Calculated properties

With LDA+U, we obtain for NbVF6 (I4/mmm, #139) a net spin moment of 0.00 μB/atom. With r2SCAN-L, we obtain for MnRhPtIn (F-43m, #216) a net spin moment of 1.21 μB/atom. Calculations on MnPd2Ga (Fm-3m, #225) with WC yield a net spin moment of 1.02 μB/atom. Calculations on Cr2Fe (P-3m1) (at 2.5 GPa) with DFT (PBEsol) yield a net spin moment of 0.58 μB/atom. Calculations on Zr2Hf2CoIrSi4 (C222) with BEEF-vdW yield a net spin moment of 0.13 μB/atom. With DFT (PBEsol), we obtain for ordered Ba0.5Sr0.5FeC3 (Fm-3m, #225) (lattice fixed to that of BaSrFe2O6) a net spin moment of 0.42 μB/atom. With HISS, we obtain for NaBaAgVSe4 (I-4, #82) a net spin moment of 0.12 μB/atom. With DFT-LDA, we obtain for CuSeO3 (P-1) (remark: not the ground state) a net spin moment of 0.20 μB/atom. Experiment gives CuSeO3 (Pnma) a saturation moment per atom of 0.16 μB (powder, SQUID magnetometry in 1 T). Calculations on Pt8NiPd (P4/m, #83) with LDA+SOC yield a net spin moment of 0.09 μB/atom. Calculations on γ′-Ni3Al (Pm-3m) with PBEsol+SOC yield a net spin moment of 0.17 μB/atom. When Ni3Al (Pm-3m) is measured, the saturation moment per atom is 0.0563 μB (magnetization measurement). With PBEsol+SOC, we obtain for Ti3Cu4 (I4/mmm, #139) (under biaxial strain of +2% in the (001) plane) a net spin moment of 0.04 μB/atom. With DFT (PBEsol), we obtain for ZrCo3B (Pm-3m) (on the lattice of ZrRh3B) a net spin moment of 0.00 μB/atom.